| compound | space group | case | functional | remark | result | experimental value |
|---|---|---|---|---|---|---|
| Au3Ti2 | C2/m, #12 | - | HSE06 | doubtful; without LO-TO splitting | highest optical phonon frequency at Γ 230 cm^-1 | - |
| Pt2ZrSSe5 | P3m1, #156 | +1.5% uniaxial strain along [0001] | HSE06+D3(BJ) | - | V/N 20.5 A^3/atom | - |
| stannite SnCu2BeS4 | - | - | PET-OMat-S (machine-learned potential) | without LO-TO splitting | highest optical phonon frequency at Γ 522 cm^-1 | - |
| B4P3Sb | P3m1, #156 | -0.5% uniaxial strain along [1-100] | GFN1-xTB (tight binding) | - | energy difference ΔE with respect to the unstrained lattice 0.316 meV atom⁻¹; uniaxial stress (+ tensile, − compressive) -1.559 GPa | - |
| BiSeI | P6_3mc, #186 | - | r2SCAN+D3(BJ) | - | electron effective mass 0.79 m_0 | - |
| RuMgO4 | Pnc2, #30 | -0.8% biaxial strain in the (001) plane | LDA | - | V/N 10.0 A^3/atom | - |
| B5N3AsP | Amm2, #38 | - | PBEsol | - | V/N 10.3 A^3/atom | - |
| K3FrI4 | Cmmm, #65 | - | HSE06 | without LO-TO splitting | highest optical phonon frequency at Γ 111 cm^-1 | - |
| ZnMg5O6 | P4/mmm, #123 | - | r²SCAN | - | a 2.978 Å; c 12.63 Å; density 4.196 g/cm³; average nearest-neighbour interatomic distance 2.095 Å; shortest Zn nearest-neighbour distance 2.106 Å; largest Zn–ligand distance in the first coordination shell 2.138 Å | - |
| In2LaRbCl6 | R3, #146 | -0.8% biaxial strain in the (10-10) plane | PET-OMat-S (machine-learned potential) | - | energy difference ΔE with respect to the unstrained lattice 0.158 meV atom⁻¹; mean in-plane stress σ∥ (positive = tensile) -0.083 GPa | - |
| zinc-blende SiGe | F-43m | at 4.5 GPa | GFN1-xTB (tight binding) | - | calculated Eg^dir 1.838 eV | - |
| PdCu2Ti | P4/mmm, #123 | - | WC | doubtful: it includes the strain energy of another functional's geometry | mixing enthalpy with respect to Pm-3m TiPd3 and Pm-3m TiCu3 21.08 meV atom⁻¹ | - |
| In2NbTi | P4/mmm, #123 | - | LDA | - | DOS within ~0.2 eV of EF 0.579 states/eV per atom; average Fermi velocity 4.246 10⁵ m/s | - |
| RuCu2Al4 | I4/mmm | - | MS1 | - | calculated bandgap energy 0.00 eV | - |
| K3HF2 | Immm, #71 | - | r²SCAN | - | direction-averaged hole mass mh (harmonic mean) 2.481 m_0 | - |
| Hf3S | R-3c, #167 | - | HSE06 | - | DOS within ~0.2 eV of EF 0.425 states/eV per atom | - |
| SnGeSeTe | Pmc21 | - | optB88-vdW | - | bulk modulus 22 GPa | - |
| ScHOSe | P2_1/m, #11 | - | mBEEF | - | calculated Eg^dir 2.388 eV | - |
| Zn2MgSe3 | I-4m2, #119 | - | WC | - | enthalpy of formation -0.84 eV per atom | - |
| CuLaSi | P6_3/mmc, #194 | -4.5% uniaxial strain along [11-20], other dimensions held | r²SCAN | - | calculated bandgap energy 0.00 eV | - |
| ordered BaSe0.75Te0.25 | I4/mmm, #139 | - | PBEsol | - | V/N 36.9 A^3/atom | - |
| CuIrW2 | Cmmm, #65 | - | HSE06 | doubtful: it includes the strain energy of another functional's geometry | enthalpy of formation 0.12 eV per atom | - |
| NiAs-type RhBi | P63/mmc | - | PBEsol | - | DOS within ~0.2 eV of EF 0.611 states/eV per atom; average Fermi velocity 6.325 10⁵ m/s; VRH shear modulus G 48.00 GPa; aggregate Young's modulus Y (VRH) 128.4 GPa; C11 177.3 GPa; C12 113.8 GPa | - |
| monoclinic ZrO2 | - | -1.2% uniaxial strain along [010] | LDA | - | calculated Eg^dir 3.577 eV | unstrained ZrO2 (monoclinic, P21/c): smallest direct gap 5.3 eV (electron energy loss spectroscopy) |
| ordered K0.5Rb0.5MgP | P4mm, #99 | - | r²SCAN | - | density 2.514 g/cm³; average nearest-neighbour interatomic distance 2.903 Å; a 4.465 Å; c 7.788 Å; ⟨d⟩ from the Rb site to its 9 NNs 3.550 Å | - |
| FeNiAs | P-62m | - | r2SCAN+rVV10 | not the ground state | magnetization M 0.94 μB per atom | - |
| 2H beta-CuCNS | - | - | PBEsol | - | lowest q = 0 optical phonon frequency ν_opt (minus sign if imaginary) 28.73 cm^-1; κL,c(300 K) 5.255 W/(m K) | - |
| ScZnGa5 | P4/mmm | on the lattice of YZnGa5 | BEEF-vdW | - | DOS within ~0.2 eV of EF 0.388 states/eV per atom | - |
| Zn2CdBe3Se6 | P3m1, #156 | - | GW (G0W0@HSE06) | - | calculated bandgap energy 2.81 eV | - |
| MgHgZn3S5 | R3m | - | PBEsol | - | C13 45.95 GPa; C33 125.8 GPa; C44 21.19 GPa; ν (Hill average) 0.338; longitudinal acoustic velocity (polycrystalline average) 4.712 km/s; shear sound speed (polycrystalline) 2.331 km/s | - |
| Ti4Ag | I4/mmm, #139 | +1.5% shear strain between [100] and [001] | PET-OMat-S (machine-learned potential) | - | lowest q = 0 optical phonon frequency ν_opt (minus sign if imaginary) 91.94 cm^-1 | - |
| hcp Au | - | - | mBEEF | - | DOS within ~0.4 eV of EF 0.310 states/eV per atom | - |